{"formula": "zincblende cadmium(II) telluride", "case": "ε_[001] = +1%, uniaxial", "xc": "DFT (r2SCAN)", "mean atomic volume [Å^3/atom]": 35.3, "measured": "unstrained CdTe (F-43m): volume 34.01 Å³/atom (diffraction)"}
{"formula": "Ag1 As1 Cl1 Ni1", "sg": "#160", "case": "P = 5 GPa", "xc": "PET-OMAD-S (machine-learned potential)", "mean atomic volume [Å^3/atom]": 16.2}
{"formula": "Cd8S7Se", "sg": "P3m1", "case": "+1.5% uniaxial strain along [1-100]", "xc": "Stillinger-Weber (force field)", "mean atomic volume [Å^3/atom]": 25.4}
{"formula": "O4 Sn1 Zr1", "sg": "#115", "xc": "rigid-ion Morse (force field)", "remark": "doubtful", "mean atomic volume [Å^3/atom]": 10.9}